Calculations on Cd2MnO4 (I41/amd) with r2SCAN+U yield a largest local moment of 2.64 Bohr magnetons, a spontaneous magnetization of 0.39 T, a magnitude of the spin polarisation P at the Fermi energy of 100 % and a magnetic energy difference ΔE = E_other − EFM (lowest-energy other order) of 26 meV per magnetic atom. Calculations on ZnNiFe4O8 (R3m, No. 160) with r²SCAN yield a largest local moment of 3.87 Bohr magnetons, a spontaneous magnetization of 0.95 T and a magnetic energy difference ΔE = E_other − EFM (lowest-energy other order) of -183 meV per magnetic atom. When Ni0.5Zn0.5Fe2O4 (alloy, spinel, Fd-3m) is measured, the saturation magnetisation is 0.4946 T (ceramic, at 10 kOe, 1.11% porosity, vibrating sample magnetometer). With r²SCAN, we obtain for GdCo2Be2 (I4/mmm) a largest local moment of 7.11 Bohr magnetons, a spontaneous magnetization of 0.00 T, a magnitude of the spin polarisation P at the Fermi energy of 0.0 % and a magnetic energy difference ΔE = E_other − EFM (lowest-energy other order) of -57 meV per magnetic atom. With r2SCAN+U, we obtain for FeCrO4(OH) (P-1, No. 2) a largest local moment of 3.98 Bohr magnetons, a spontaneous magnetization of 0.00 T and a magnetic energy difference ΔE = E_other − EFM (lowest-energy other order) of -103 meV per magnetic atom. Calculations on NaBaFe2O6 (P4/mmm, No. 123) with r²SCAN yield a largest local moment of 2.98 Bohr magnetons, a magnitude of the spin polarisation P at the Fermi energy of 42 % and a magnetic energy difference ΔE = E_other − EFM (lowest-energy other order) of 70.5 meV per magnetic atom. With r²SCAN, we obtain for LiPt2O4 (C2/c) a largest local moment of 0.46 Bohr magnetons, a spontaneous magnetization of 0.14 T and a magnetic energy difference ΔE = E_other − EFM (lowest-energy other order) of 12 meV per magnetic atom. Calculations on Ni2ZrTe3 (P21/m, No. 11) with r2SCAN+rVV10 (remark: the magnetic order is undecided) yield a largest local moment of 0.34 Bohr magnetons, a spontaneous magnetization of 0.06 T, a magnitude of the spin polarisation P at the Fermi energy of 44 % and a magnetic energy difference ΔE = E_other − EFM (lowest-energy other order) of 0.0 meV per magnetic atom. Calculations on Li2GaMoO4 (P2/c) with r2SCAN+U yield a largest local moment of 1.58 Bohr magnetons, a spontaneous magnetization of 0.00 T and a magnetic energy difference ΔE = E_other − EFM (lowest-energy other order) of -486 meV per magnetic atom. With GGA-PBE, we obtain for Lu6FeSb2 (P-62m, No. 189) a largest local moment of 1.17 Bohr magnetons, a spontaneous magnetization of 0.04 T, a magnitude of the spin polarisation P at the Fermi energy of 39 % and a magnetic energy difference ΔE = E_other − EFM (lowest-energy other order) of 10 meV per magnetic atom. With r²SCAN, we obtain for Na4FeOF4 (I4/mmm, No. 139) a largest local moment of 3.46 Bohr magnetons and a spontaneous magnetization of 0.00 T. With r²SCAN, we obtain for Eu3SbBr3 (Pm-3m) a largest local moment of 6.90 Bohr magnetons, a spontaneous magnetization of 0.97 T, a magnitude of the spin polarisation P at the Fermi energy of 100 % and a magnetic energy difference ΔE = E_other − EFM (lowest-energy other order) of 6 meV per magnetic atom. With r2SCAN+rVV10, we obtain for SrEu(SO3)2 (Pm, No. 6) (remark: the magnetic order is undecided) a largest local moment of 6.79 Bohr magnetons, a spontaneous magnetization of 0.59 T and a magnetic energy difference ΔE = E_other − EFM (lowest-energy other order) of 0.0 meV per magnetic atom. With r2SCAN+U, we obtain for Ca4NiO5 (C2/m, No. 12) (remark: the magnetic order is undecided) a largest local moment of 1.72 Bohr magnetons, a spontaneous magnetization of 0.18 T and a magnetic energy difference ΔE = E_other − EFM (lowest-energy other order) of 0.0 meV per magnetic atom. With GGA-PBE, we obtain for Mn3Ga2Al (Cmmm, No. 65) a largest local moment of 2.51 Bohr magnetons, a spontaneous magnetization of 1.07 T, a magnitude of the spin polarisation P at the Fermi energy of 33 % and a magnetic energy difference ΔE = E_other − EFM (lowest-energy other order) of 37 meV per magnetic atom. With r²SCAN, we obtain for Ca3Mn2FeGe3 (Cmme, No. 67) a largest local moment of 3.96 Bohr magnetons, a spontaneous magnetization of 0.00 T and a magnetic energy difference ΔE = E_other − EFM (lowest-energy other order) of -194 meV per magnetic atom. Calculations on Bi2MgFeO6 (R3, No. 146) with r2SCAN+U yield a largest local moment of 3.92 Bohr magnetons, a spontaneous magnetization of 0.00 T and a magnetic energy difference ΔE = E_other − EFM (lowest-energy other order) of -1 meV per magnetic atom. With r2SCAN+U, we obtain for pyrochlore Y2Mn2O7 a largest local moment of 2.71 Bohr magnetons and a spontaneous magnetization of 0.57 T. Experiment gives Y2Mn2O7 (Fd-3m) a saturation moment per atom of 0.4818 μB (powder, 5 K, magnetization versus field). With r²SCAN, we obtain for Li3U4O12 (P312, No. 149) (remark: the magnetic order is undecided) a largest local moment of 0.92 Bohr magnetons, a spontaneous magnetization of 0.05 T and a magnetic energy difference ΔE = E_other − EFM (lowest-energy other order) of -5 meV per magnetic atom. Calculations on Ag4NiPd3F12 (R3, No. 146) with r2SCAN+U yield a largest local moment of 1.71 Bohr magnetons, a spontaneous magnetization of 0.00 T and a magnetic energy difference ΔE = E_other − EFM (lowest-energy other order) of -150.7 meV per magnetic atom. With r2SCAN+rVV10, we obtain for FeIn2O5H (C2/c) a largest local moment of 3.90 Bohr magnetons, a spontaneous magnetization of 0.00 T and a magnetic energy difference ΔE = E_other − EFM (lowest-energy other order) of -64 meV per magnetic atom. Calculations on Mn3O2F2 (C2/m, No. 12) with r²SCAN yield a largest local moment of 4.14 Bohr magnetons, a spontaneous magnetization of 0.00 T and a magnetic energy difference ΔE = E_other − EFM (lowest-energy other order) of -119 meV per magnetic atom. Calculations on VO2 (C2/m, No. 12) with r²SCAN yield a largest local moment of 1.08 Bohr magnetons, a spontaneous magnetization of 0.00 T and a magnetic energy difference ΔE = E_other − EFM (lowest-energy other order) of -4 meV per magnetic atom. With r2SCAN+rVV10, we obtain for Mn4Sb2Te (I-4m2) a largest local moment of 4.34 Bohr magnetons, a spontaneous magnetization of 0.00 T and a magnetic energy difference ΔE = E_other − EFM (lowest-energy other order) of -241 meV per magnetic atom. With r2SCAN+U, we obtain for Sr3Co2O5Cl2 (Fmmm, No. 69) a largest local moment of 2.82 Bohr magnetons, a spontaneous magnetization of 0.00 T and a magnetic energy difference ΔE = E_other − EFM (lowest-energy other order) of -192 meV per magnetic atom.